DFT results

formula & symmetry & system & method & result & lab value \\
\hline
CsYHgSe3 & Cmcm & - & HSE06+D3 & theoretical E$_g$ (direct) 2.41 eV; theoretical E$_g$ (with SOC) 2.30 eV; calculated density 6.17 g/cm3; decomposition energy ΔE$_d$ (compound minus competing phases) -14 meV atom⁻¹ & band gap 2.54 eV (orthorhombic, single crystal, (001) face, measured on (001) crystal face), band gap 2.54 eV (single crystal, (001) face, single-crystal optical absorption), density 5.954 g/cm³ (orthorhombic, single crystal, 153 K, calculated from X-ray cell) \\
InSbSe & C2/m & - & HSE06 hybrid DFT & theoretical band-gap energy 0.40 eV & - \\
CPZr$_3$ & Cmcm & - & r2SCAN meta-GGA & G-modulus 104 GPa; E-modulus 259 GPa & - \\
La2ZrO5 & C2/c & - & HSE06 hybrid DFT & magnetization M 0.00 μB/atom & - \\
MnO$_5$Sr$_2$Ti & Ima2 & - & r²SCAN+U & maximum on-site magnetic moment 3.93 μ_B; net magnetization 0.00 T; energy of the lowest non-ferromagnetic order relative to the ferromagnetic state -40 meV per magnetic atom & - \\
BeP$_{16}$Sr$_{16}$Zn$_7$ & P1 & - & r2SCAN meta-GGA & bulk elastic modulus 42 GPa & - \\
AlIrSc & Pnma & face: (1 0 1) & a learned potential, on slabs that it relaxed and DFT didn't & average surface energy of the equilibrium crystal shape from slabs relaxed with a machine-learned potential rather than DFT 1.97 J/m^2; Wulff area fraction of the main facet family from slabs relaxed with a machine-learning potential but not with DFT 26 %; flatness of the Wulff construction from slabs optimized with a machine-learned interatomic potential and not with DFT 1.06; elongation of the equilibrium crystal shape from slabs relaxed with a machine-learned potential rather than DFT 1.02; Wulff particle sphericity Ψ (surface slabs relaxed by a machine-learning force field, not DFT) 0.97; A({101})/A$_{total}$ in the Wulff construction (slabs relaxed by MLIP only, not DFT) 11 % & - \\
LaOSe & Cmce & - & HSE06 hybrid DFT & theoretical band-gap energy 1.38 eV & - \\